rock-salt TiN [Fm-3m] (-4.5% biaxial strain in the (001) plane, other dimensions held) was studied in revPBE, where its lowest optical phonon at the zone centre (negative if imaginary) equals 486.2 cm⁻¹.

tetragonal lead(II) titanate was studied in GGA-PBEsol, where its lowest optical phonon at the zone centre (negative if imaginary) equals 89.13 cm⁻¹, its mean electronic relative permittivity equals 7.194, its long-wavelength refractive index (mean over directions) equals 2.682 and its birefringence (extraordinary less ordinary index) equals -0.110. In the lab, PbTiO3 (P4mm) shows an electronic permittivity of 7 (300 K) and a refractive index of 2.6977 (at 589 nm).

Ge7Si3 [R3m] (+1.5% uniaxial strain along [0001]) was studied in PET-OMat-S (machine-learned potential), where its volume equals 23.0 Å³ per atom.

Within vdW-DF, titanium orthosilicate [#65] is found to have a hole mass (harmonic mean over directions) of 1.929 m_e.

Within SevenNet-0 (machine-learned potential), Ti2LaKO6 [#25] is found to have a bulk modulus of 112 GPa.

Within MACE-MPA-0 (machine-learned potential), In2Sc3YN6 [#8] is found to have a formation energy of -1.15 eV per atom.

FeZr2Se2S2 [#8] (biaxially strained by -0.5% in the (001) plane) was studied in GGA-PBE, where its lattice constant a equals 13.88 Å, its lattice constant b equals 3.706 Å, its lattice constant c equals 6.478 Å, its density equals 5.123 g/cm³, its mean distance to the nearest neighbour equals 2.411 Å and its shortest distance from Fe to its first shell of neighbours equals 2.219 Å.

Within rev-vdW-DF2, ordered AlTe0.5Se0.5 [#187] is found to have an electron effective mass of 0.56 electron masses.

CuNi [#221] was studied in r²SCAN (remark: doubtful), where its density of states within about 0.2 eV of the Fermi level equals 1.122 states/eV per atom and its spin polarisation near the Fermi level equals -71.63 %.

Within GGA-PBEsol, orthorhombic tridymite (SiO2) [C2221] (+1% uniaxial strain along [100], other dimensions held) (remark: doubtful) is found to have a hole mass (harmonic mean over directions) of 2.302 m_e.

VMnBa2O6 [#123] was studied in MACE-MPA-0 (machine-learned potential) (remark: without LO-TO splitting), where its highest zone-center phonon equals 608 cm⁻¹.

Cd2SbCl [P3m1] was studied in GGA-PBEsol, where its density of states within about 0.2 eV of the Fermi level equals 0.229 states/eV per atom and its mean Fermi velocity equals 6.419 10⁵ m/s.

Ga3Sc2YN6 [#156] (with the lattice vectors of YSc2In3N6) was studied in GGA-PBEsol, where its mean distance to the nearest neighbour equals 2.260 Å and its mean distance from the Ga site to its 6 nearest neighbours equals 2.283 Å.

ordered Ga0.5Al0.5P [#160] was studied in PET-OMat-S (machine-learned potential), where its volume equals 20.9 Å³ per atom.

Within GGA-PBE, WSnO5 [#6] (under +3.6% shear between [100] and [010]) is found to have a shortest distance from W to its first shell of neighbours of 1.807 Å and a longest distance from W to its first shell of neighbours of 2.074 Å.

HgTe [P3221] (at 1 GPa) was studied in r²SCAN (remark: without LO-TO splitting), where its highest zone-center phonon equals 172 cm⁻¹. Experimentally, HgTe (zinc blende, F-43m) has a highest zone-centre phonon of 116 cm⁻¹ (film, 1.5 K, resonant Raman scattering).

SnHfSi2O8 [#119] (uniaxial [001] strain of -1.5%, laterally clamped) was studied in GGA-PBEsol, where its calculated smallest direct gap equals 3.086 eV.

GeSi5 [#156] (at 3 gigapascals) was studied in GFN1-xTB (tight binding) (remark: without LO-TO splitting), where its highest zone-center phonon equals 473 cm⁻¹.

Within SevenNet-l3i5 (machine-learned potential), Cu3TlO2 [#166] is found to have a volume of 16.5 Å³ per atom.

ordered Mg0.5Zn0.5Se [#156] was studied in PET-OMAD-S+D3(BJ) (machine-learned potential), where its volume equals 23.4 Å³ per atom.

potassium hexafluororhodate(IV) [#164] was studied in AM05, where its calculated band gap equals 0.00 eV.

Within PBE+D3(BJ), Sn3TiS3Se5 [#156] is found to have a lattice constant a of 3.706 Å, a lattice constant c of 23.58 Å, a density of 5.298 g/cm³, a mean distance to the nearest neighbour of 2.617 Å, a shortest distance from Sn to its first shell of neighbours of 2.598 Å and a longest distance from Sn to its first shell of neighbours of 2.693 Å.

Within LDA, SnHfO4 [#11] is found to have an electron effective mass of 0.42 electron masses.

HfMnSi [#63] was studied in MACE-MPA-0 (machine-learned potential), where its volume equals 15.1 Å³ per atom.

ordered PbGe0.25Sn0.75 [#3] (ε_[001] = +1%, uniaxial) was studied in LDA, where its volume equals 33.6 Å³ per atom.

ordered W0.5Mo0.5Se2 [#187] (biaxially strained by -0.75% in the (0001) plane) was studied in GLLB-SC, where its calculated band gap equals 1.25 eV. As measured, W0.5Mo0.5Se2 (monolayer, P63/mmc) has an optical gap of 1.63 eV (monolayer, 12 K, photoluminescence).

Within WC, Al5InN6 [#8] is found to have a volume of 11.3 Å³ per atom.

ordered AgBr0.5I0.5 [#12] (under +3.6% shear between [010] and [100]) was studied in SevenNet-l3i5 (machine-learned potential), where its energy relative to the unstrained cell equals 0.633 meV/atom and its shear stress equals 0.209 GPa.

CsN2 [#139] (with the lattice vectors of CsO2) was studied in LDA, where its lowest optical phonon at the zone centre (negative if imaginary) equals 230.5 cm⁻¹.

Within GGA-PBE, elemental iron [#225] is found to have a density of states within about 0.2 eV of the Fermi level of 1.551 states/eV per atom and a mean Fermi velocity of 3.876 10⁵ m/s.

Within revTPSS, Sc2InAlN4 [P2/m] (-1.5% biaxial strain in the (001) plane) is found to have a calculated smallest direct gap of 1.401 eV.

Within RPBE, CuAu2Co [#12] (biaxially strained by +2% in the (100) plane) is found to have a density of states within about 0.2 eV of the Fermi level of 0.979 states/eV per atom, a mean Fermi velocity of 2.647 10⁵ m/s, a spin polarisation near the Fermi level of -71.19 %, a largest spin moment on one atom of 1.879 μB, an energy relative to the unstrained cell of 7.886 meV/atom and a mean in-plane stress, positive in tension of 3.861 GPa.